Task: estimate the rev-vdW-DF2 result for MgIn2S4 (space group R-3m) (remark: without LO-TO splitting).
Answer: maximum zone-center phonon frequency (no LO-TO splitting) 390 cm⁻¹

Measurements on URh2Si2 (I4/mmm) find an ordered moment of 1.96 μB (powder, for U, 4.2 K, neutron diffraction).
Q: What does r²SCAN give for URh2Si2 (space group I4/mmm)?
A: The N(E) within ~0.4 eV of EF is 0.510 states/eV per atom and the highest spin magnetic moment among all atomic sites is 2.252 μB.

Task: estimate the PET-MAD-S 1.6 (machine-learned potential) result for SrZn5Te6 (space group C2/m) (remark: without LO-TO splitting).
Answer: maximum zone-center phonon frequency (no LO-TO splitting) 186 cm⁻¹

Task: estimate the MACE-MPA-0 (machine-learned potential) result for In5AlN3Sb3 (space group Amm2) (remark: without LO-TO splitting).
Answer: maximum zone-center phonon frequency (no LO-TO splitting) 604 cm⁻¹

Q: What does HSE give for Nb3Pt2 (space group P63/mmc)?
A: The N(E) within ~0.2 eV of EF is 0.633 states/eV per atom.

Task: estimate the HSE result for Cs2Te5 (space group C2/m).
Answer: average volume per atom 43.9 Å^3/atom

Task: estimate the HSE06+BSE result for SO3 (space group P21/c) (+3% biaxial strain in the (001) plane).
Answer: exciton binding energy (lowest direct state) 2.322 eV, lowest bright exciton energy 5.561 eV, strong optical absorption onset E_onset at 10 μm⁻¹ 5.430 eV, reflectivity at 589 nm 6.529 % and real refractive index (589 nm) 1.686

Q: What does TM give for ThCu2Sb2 (space group P-3m1)?
A: The calculated band-gap energy is 0.00 eV.

Task: estimate the DFT-LDA result for Ba2CoAuN2 (space group Pmmm).
Answer: N(E) within ~0.4 eV of EF 0.524 states/eV per atom and highest spin magnetic moment among all atomic sites 0.431 μB

Q: What does r²SCAN give for SnZn4Se5 (space group I-4m2)?
A: The reciprocal of the direction-averaged inverse hole effective mass is 0.834 m_e.

Task: estimate the HSE03 result for Ti2AlC MAX phase (ε_biax = +4.5% in the (10-10) plane, all other strains zero).
Answer: N(E) within ~0.2 eV of EF 0.268 states/eV per atom, E(ε) − E(0) 58.92 meV atom⁻¹ and ⟨σ∥⟩ (tension positive) 13.62 GPa

Task: estimate the GGA-PBEsol result for Nb3Zr3VBi2 (space group P-62m).
Answer: average volume per atom 20.3 Å^3/atom